DFT results

1. wurtzite CdTe (space group P63mc), +1% uniaxial strain along [1-100], other dimensions held: PBE0@PBE calculated smallest direct gap 2.197 eV [experiment: CdTe (P63mc): band gap 1.47 eV (film, UV-Vis absorption)]